First-principles data

crystal, space group, case, method, result, experiment
Cu, -, -, PET-OMat-S (machine-learned potential), polycrystalline shear modulus in the Voigt-Reuss-Hill approximation 48.92 GPa; VRH Young's modulus 131.9 GPa; elastic modulus C11 177.9 GPa; elastic modulus C12 128.9 GPa; elastic modulus C44 77.51 GPa; polycrystalline Poisson's ratio ν (Hill average) 0.349, "shear modulus = 44 GPa (approximate), Young's modulus = 124 GPa (fcc), C11 = 168.3 GPa (fcc), C12 = 124.9 GPa (0 K, adiabatic), C44 = 75.7 GPa (fcc), Poisson's ratio = 0.34 (polycrystal, 295 K)"
Sc₄AlN₅, I4/mmm, external pressure of 7.5 GPa, r²SCAN, minimum optical phonon frequency ω_min at the Γ point (imaginary modes negative) 48.06 cm⁻¹, -